r2SCAN gives ordered Ga0.75Al0.25P0.75As0.25 [Cm] (under biaxial strain of +3% in the (001) plane) a theoretical electronic band gap of 1.35 eV. PBEsol predicts that HfMoN2 [P-3m1] (P = 7.5 GPa) has a mean atomic volume of 10.4 Å³ per atom. LDA gives nickel (Ni) [I4/mmm] (P = 8 GPa) (remark: doubtful) a magnetic moment per atom of 0.57 μ_B/atom. As measured, Ni (fcc, Fm-3m) at ambient pressure has a saturation moment per atom of 0.6 μB. PBEsol predicts that an atomically thin sheet of SnZnSSe (in-plane uniaxial ε = -2%, ⊥ shortest lattice translation) has an in-plane lateral strain of 0.568 %. LDA (VWN) gives tantalum(IV) selenide (TaSe2) [P63/mmc] (lattice parameters set to TaS2 values) a density of states within about 0.2 eV of the Fermi energy of 0.648 states/eV per atom. PBE gives Ga2InN3 [P-3m1] (+2% axial strain in the [11-20] direction) a mean atomic volume of 11.0 Å³ per atom. PBE predicts that ordered Si0.5Ge0.5 [P-3m1] (+4.5% (0001) biaxial strain, out-of-plane dimension fixed) (remark: without LO-TO splitting) has an ω_max(Γ) of 408 cm^-1. Experiment gives Si0.5Ge0.5 (diamond-type random alloy, Fd-3m) a highest zone-centre phonon of 490 cm⁻¹ (film, 300 K, Raman scattering). r2SCAN predicts that an atomically thin sheet of MoReS4 (remark: without LO-TO splitting) has an ω_max(Γ) of 423 cm^-1. r2SCAN gives Au3Pd [Pm-3m] (lattice parameters set to Au3Cu values) a bulk elastic modulus of 205 GPa. LDA predicts that CuAu-ordered GaP0.5As0.5 has a mean atomic volume of 20.7 Å³ per atom. RPBE gives ordered AgTa0.5Nb0.5O3 [R3] a mean atomic volume of 13.0 Å³ per atom. PBEsol gives La2CoO4 [I4/mmm] (-1.2% biaxial strain in the (001) plane) a length of lattice vector a of 3.721 angstrom, a unit-cell parameter c of 12.81 angstrom, a density of 7.507 g cm⁻³, a mean NN distance of 2.125 angstrom, a smallest first-neighbour distance of oxygen of 1.860 angstrom and a d_max from O to its first coordination shell of 2.369 angstrom. MACE-MPA-0 (machine-learned potential) gives Mo2ZrVSe8 [P-3m1] (remark: doubtful: it includes the strain energy of another functional's geometry) a ΔEf of -0.67 eV atom⁻¹. r2SCAN predicts that tetragonal perovskite strontium tin oxide has a theoretical electronic band gap of 2.14 eV. Measurements on SrSnO3 (Pnma) find an optical gap of 4.1 eV (roughly, an indirect gap, at an unstated temperature). PET-OMat-S (machine-learned potential) predicts that RhMoAl2 [P4/mmm] has a GH of 68.55 GPa, a Young's modulus E in the Hill approximation of 181.3 GPa, a single-crystal elastic constant C11 of 293.6 GPa, a single-crystal elastic constant C12 of 67.53 GPa, a single-crystal elastic constant C13 of 141.2 GPa and a single-crystal elastic constant C33 of 249.0 GPa. PBE predicts that titanium (Ti) [Im-3m] has a mean atomic volume of 17.2 Å³ per atom. Experimentally, Ti (Im-3m) has a volume of 17.68 Å³/atom (298 K, diffraction). PBE gives CoNiSn4 [R-3m] (remark: doubtful: it includes the strain energy of another functional's geometry) a ΔEf of -0.10 eV atom⁻¹. PBEsol gives CoPt2Cu [P-6m2] a magnetic moment per atom of 0.59 μ_B/atom. PBE gives AuCuAl2 [P-3m1] (remark: without LO-TO splitting) an ω_max(Γ) of 258 cm^-1. rev-vdW-DF2 gives ordered PbS0.5Se0.25Te0.25 [Pm] (under biaxial strain of +1.5% in the (100) plane) a theoretical direct gap Eg,dir of 0.559 eV. r2SCAN gives wolfram (W) a density of 19.11 g cm⁻³, a mean NN distance of 2.748 angstrom, a length of lattice vector a of 3.173 angstrom and a minimum W–neighbor distance d_min of 2.748 angstrom. In experiments on it, the density is 19.35 g/cm³ (bcc, 298 K, uncertain) and a = 3.16 Å (powder, Debye-Scherrer X-ray diffraction). MACE-MPA-0 (machine-learned potential) predicts that Ba3NP [Pm-3m] has a lowest optical phonon frequency at Γ (imaginary shown as negative) of -60.06 cm^-1. PBE predicts that lead(II) titanate (PbTiO3) [R3m] (remark: without LO-TO splitting) has an ω_max(Γ) of 571 cm^-1. In the lab, PbTiO3 (tetragonal, P4mm) shows a highest zone-centre phonon of 794 cm⁻¹ (single crystal, A1(LO3) mode, Raman). PBEsol predicts that Cs3AlO3 [P21/c] (+3% [100]/[010] shear strain) has a theoretical electronic band gap of 2.50 eV.